Computed values

## Ca1 O3 Ti1 [Imma]
HSE06 hybrid DFT results
theoretical energy band gap: 3.6 eV
experiment: Ca1 O3 Ti1 (Pnma): band gap = 3.4 eV (single crystal)

## ordered Al0.5In0.5N [P-4m2]
PBEsol0 results
theoretical energy band gap: 2.8 eV
experiment: Al0.5In0.5N (alloy, wurtzite, P63mc): optical gap = 2.56 eV (film, sputtered on sapphire, degenerate n-type 10^20-10^21 cm-3, Burstein-Moss shifted)

## Ge1 Se1 Sn2 Te2 (11-20) [P3m1], 4.3 Å film
HSEsol results
theoretical energy band gap: 1.4 eV

## ordered Ge0.5Si0.5O2 (100) [P-421m], 4.3 Å film
HSE06@PBE results
theoretical energy band gap: 5.0 eV

## SrCu2Sb2 [P4/nmm], (100) surface, 6.9 Å film
r2SCAN meta-GGA results
theoretical energy band gap: 0.0 eV
experiment: bulk SrCu2Sb2 (P4/nmm): band gap = 0 eV (a metal, no gap)

## Ge1 Li4 S4 [Cmcm]
GGA-PBE results
theoretical energy band gap: 2.1 eV
experiment: Ge1 Li4 S4 (orthorhombic, Pnma): band gap = 4.13 eV

## beta-Ga2O3
PW91 results
theoretical energy band gap: 2.3 eV
experiment: band gap = 4.85 eV (300 K)

## half-Heusler TiCoAs
GGA-PBEsol results
theoretical energy band gap: 1.4 eV

## InSb-I
LAK results
theoretical energy band gap: 0.0 eV
experiment: band gap = 0.17 eV (zincblende, 300 K)

## ordered AlSe0.5S0.5, 2D form
HSE06@PBE results
theoretical energy band gap: 2.8 eV

## Zn3STe2 [P3m1]
GGA-PBEsol results
theoretical energy band gap: 0.4 eV

## wurtzite GaN (10-10) [P63mc], 8.3 Å film
optB86b-vdW results
theoretical energy band gap: 1.6 eV
experiment: bulk GaN (P63mc): band gap = 3.44 eV (direct)

## Li1 Na1 Nb1 O6 Ta1 [R3]
GGA-PBEsol results
theoretical energy band gap: 3.2 eV

## bcc Ta (111), 8.5 Å film
GGA-PBE results
theoretical energy band gap: 0.0 eV
experiment: bulk Ta (Im-3m): band gap = 0 eV (a metal, no gap)

## P2 Ta1 V1 (100) [Imm2], 8.1 Å film
GGA-PBE results
theoretical energy band gap: 0.0 eV

## As2Te3 [C2/m], sheet, 3 layers
PBEsol+D3 results
theoretical energy band gap: 0.5 eV
experiment: bulk As2Te3 (monoclinic, C2/m): band gap = 1.0 eV (0 K)

## Ge3 Ni4 Si1 Ti4 [P-43m]
GW (G₀W₀@PBE) results
theoretical energy band gap: 1.0 eV

## ordered In0.5Ga0.5P (110) [Pmn21], 10.7 Å film
PBE0@PBE results
theoretical energy band gap: 2.4 eV
experiment: bulk In0.5Ga0.5P (alloy, F-43m): band gap = 1.9 eV (298 K, direct, random alloy (disordered Ga/In))

## Bi2 Te3 [R-3m]
HSE06 hybrid DFT results
theoretical energy band gap: 0.6 eV
experiment: band gap = 0.13 eV (298 K)

## Ag1 Co2 Na1 O4 (010) [C2/m], 4.3 Å film
r2SCAN meta-GGA results
theoretical energy band gap: 0.0 eV

## Cs2CdF4 [I4/mmm], (001) surface, 22.3 Å film
GGA-PBE results
theoretical energy band gap: 4.0 eV

## In1 P1, slab cut parallel to the (110) plane, about 12 Å thick
HSE06@PBE results
theoretical energy band gap: 1.8 eV

## Al1 Ga1 H2 Si2 Sr2 [Pm]
r2SCAN meta-GGA results
theoretical energy band gap: 0.6 eV

## ordered BeBr1.5Cl0.5 [Cm]
rev-vdW-DF2 results
theoretical energy band gap: 5.3 eV